Formula	Symmetry	Case	lab value	Theory	Remark	Result
cubic Mg-Ti-Fe compound MgTiFe4	F-43m	-	-	PBEsol	doubtful	formation energy -0.15 eV atom⁻¹
Al3PAsSb	Cm	at 1 GPa	-	PET-OMAD-S (machine-learned potential)	-	mean atomic volume 23.5 Å³/atom
tetragonal beryllium zinc selenide (BeZn4Se5)	I-4m2	-	-	PBEsol	-	me* 0.12 m_e
tetragonal ordered HfIn0.5Al0.5	I-4m2	-	-	MACE-MPA-0 (machine-learned potential)	-	formation energy -0.20 eV atom⁻¹
monoclinic Ba-Ca-Ag-Sn compound BaCa3Ag4Sn4	C2	-	-	r2SCAN	-	mean atomic volume 26.1 Å³/atom
Na2LiInBr2Cl4	P1	-	-	PBEsol+D3(BJ)	doubtful: it includes the strain energy of another functional's geometry	formation energy -1.62 eV atom⁻¹
hexagonal Ti-In compound Ti5In	P-62m	-	-	r2SCAN	-	mean atomic volume 17.9 Å³/atom
Rb4Ta3NbO12	Im-3m	-	-	r2SCAN	-	mean atomic volume 13.1 Å³/atom
Er4PSb3	Cmmm	-	-	PBEsol	-	density 8.216 g cm⁻³; mean nearest-neighbour distance 2.927 Å; lattice parameter a 8.702 Å; b lattice parameter 12.01 Å; c 4.121 Å; mean distance d_avg of the 6 nearest atoms from the Er site 3.002 Å
NaCl-type BaO	-	pressure: 2 GPa	BaO (Fm-3m) at ambient pressure: thermal conductivity = 2.3 W/(m K) (300 K)	r2SCAN	-	isotropic average of the lattice thermal conductivity tensor at 300 K 4.909 W/mK; average κL at 300 K (isotopically pure) 4.920 W/mK
LaNiRuSi2	I-4m2	-	-	r2SCAN	-	bulk resistivity at room temperature 20.0 μΩ cm
Pb3Zn3Te4Se2	P1	-	-	HSE06	-	computed band-gap energy 0.98 eV
rhombohedral palladium platinum antimonide (PdPt2Sb2)	R-3m	-	-	r2SCAN-L	-	electronic density of states near the Fermi level (within about 0.2 eV) 0.379 states/eV per atom
monoclinic Ta2MoCO2	Pm	-	-	PBEsol	-	frequency of the lowest Γ-point optical mode (negative values denote imaginary frequencies) 106.9 cm⁻¹
rhombohedral GaAl2BP4	R3m	-	-	r2SCAN+SOC	-	computed smallest valence-to-conduction band gap at the same k-point 1.249 eV
tetragonal zinc indium gallium sulfide (ZnInGaS4)	I-4	lattice parameters set to ZnInGaSe4 values	-	PBEsol	-	computed smallest valence-to-conduction band gap at the same k-point 1.318 eV